Calculated properties

[PBE+D3(BJ)] Sn2W2S7Se (P3m1): cell volume per atom = 20 Å³ per atom
[GFN1-xTB (tight binding)] GaP (gallium(III) phosphide) (R-3m): energy relative to zinc blende = 150.8 meV atom⁻¹
[DFT-PBEsol] ZrMoO6 (Pmm2), (100)-plane biaxial strain: -3%: lattice parameter along the a axis = 3.881 Å, unit-cell parameter b = 7.536 Å, unit cell dimension c = 3.999 Å, D_calc = 4.021 g cm⁻³, mean distance to the closest neighbouring atom = 1.883 Å, shortest bond length from Mo to its first coordination sphere = 1.737 Å
[DFT (r2SCAN)] CaMnBi2 (P4/nmm): density of states within about 0.2 eV of the Fermi energy = 0.152 states/eV per atom, largest atomic spin magnetic moment = 3.939 Bohr magnetons [measured: ordered moment = 3.73 μB (for Mn, at 10 K, by neutron diffraction, on a powder)]
[rev-vdW-DF2] Si4C3Ge (P3m1): lattice parameter along the a axis = 3.044 Å, unit cell dimension c = 13.35 Å, D_calc = 3.426 g cm⁻³, mean distance to the closest neighbouring atom = 1.956 Å, shortest bond length from Si to its first coordination sphere = 1.873 Å, maximum distance from Si to its first-shell neighbors = 1.901 Å
[GW (G0W0@PBE)] Ti2SiO6 (C2), -3% strain applied along the [001] axis: calculated bandgap energy = 6.3 eV
[AM05] Heusler YAu2In (remark: without LO-TO splitting): highest Γ-point phonon frequency = 157 cm⁻¹
[DFT-PBEsol] TaW6N7 (R-3) (remark: doubtful: the average over energy may be far from the value at the Fermi level itself, and can even change the other way): density of states within about 0.4 eV of the Fermi energy = 0.404 states/eV per atom
[DFT-PBEsol] galena (lead sulphide) (Fm-3m): compression modulus = 60 GPa [measured: bulk modulus = 58.6 GPa (295 K, Voigt-Reuss-Hill average of measured elastic constants)]
[DFT-PBEsol] InSbTe3, freestanding sheet, uniaxial Δa/a0 = -2%, with a the shortest lattice vector (remark: doubtful: the cells may differ in a second way, such as a distortion that only some of them made, so their differences needn't come from the stated change): valence band maximum below the vacuum level = 4.8 eV
[r²SCAN+SOC] CaScBiTe2Se2 (P2/m) (remark: doubtful: it includes the strain energy of another functional's geometry): E_form = -1.2 eV/atom
[PBE+D3(BJ)] MoW3Te8 (Pm), -1.2% strain applied along the [100] axis: lattice parameter along the a axis = 6.209 Å, unit-cell parameter b = 3.497 Å, unit cell dimension c = 13.55 Å, D_calc = 9.424 g cm⁻³, mean distance to the closest neighbouring atom = 2.742 Å, shortest bond length from Te to its first coordination sphere = 2.710 Å
[DFT-PBEsol] AgLaO2 (R-3m), on the lattice of NaLaO2: min. optical phonon freq. at Γ (imag. as negative) = -39.24 cm⁻¹
[DFT-PBEsol] zinc-blende copper(II) oxide: density of states within about 0.2 eV of the Fermi energy = 1.138 states/eV per atom, average Fermi velocity = 2.850 10⁵ m/s
[PET-MAD-S 1.6 (machine-learned potential)] TiSnS4 (Imma): min. optical phonon freq. at Γ (imag. as negative) = 57.58 cm⁻¹
[DFT-PBE] CaMg4Y (P-6m2), (0001) biaxial strain, ε∥ = +1.6%, ε⊥ = 0: calculated bandgap energy = 0.0 eV
[DFT-PBEsol] TaNbC2 (P3m1) (remark: doubtful: it includes the strain energy of another functional's geometry): E_form = -0.4 eV/atom
[PBE+D3] rutile stannic oxide, (001)-plane biaxial strain: +2%: cell volume per atom = 13 Å³ per atom [measured: unstrained SnO2 (P42/mnm): volume = 11.92 Å³/atom (diffraction)]
[DFT (r2SCAN)] α-gallium(III) nitride, -1% strain applied along the [0001] axis: cell volume per atom = 11 Å³ per atom [measured: unstrained GaN (P63mc): volume = 11.52 Å³/atom (diffraction)]
[DFT-PBEsol] layered perovskite Sr2MoO4, (100) biaxial strain, ε∥ = +1.6%, ε⊥ = 0: mean distance to the closest neighbouring atom = 2.140 Å, shortest bond length from O to its first coordination sphere = 1.938 Å, maximum distance from O to its first-shell neighbors = 2.115 Å
[DFT (r2SCAN)] SrCaHfZrO6 (F-43m), under an applied pressure of 3 GPa (remark: doubtful): direction-averaged hole mass mh (harmonic mean) = 1.254 m_e
[DFT-PBEsol] Sr2CaOsO6 (Fm-3m): E_form = -2.3 eV/atom
[DFT-PBEsol] MgPbSn2O6 (P4/mmm): calculated bandgap energy = 1.6 eV
[DFT (LDA)] spinel copper(II) gallate (remark: not the ground state): largest atomic spin magnetic moment = 0.545 Bohr magnetons
[HSEsol] MgCd2S3 (Cmc2_1): calculated bandgap energy = 2.7 eV
[DFT-PBEsol] In2GaAlO6 (P-6m2), (0001)-plane biaxial strain: +0.5%: E_strain = 0.453 meV atom⁻¹, mean in-plane stress (negative in compression) = 1.534 GPa
[DFT (LDA)] LiSbS2 (Pmmm), at 8 GPa: density of states within about 0.2 eV of the Fermi energy = 0.384 states/eV per atom, average Fermi velocity = 5.406 10⁵ m/s
[rVV10] AlBNSb (P-6m2): cell volume per atom = 21 Å³ per atom
[optB88-vdW] ZnPb3O4 (I4mm): min. optical phonon freq. at Γ (imag. as negative) = 67.35 cm⁻¹
[WC] PdNiGeSi (Pm): cell volume per atom = 14 Å³ per atom
[WC] Si3CGe2 (Cm), (010)-plane biaxial strain: -1%: density of states within about 0.4 eV of the Fermi energy = 0.139 states/eV per atom
[DFT-PBE] Zr2Ti2Hf3Si5 (C2): density of states within about 0.4 eV of the Fermi energy = 0.698 states/eV per atom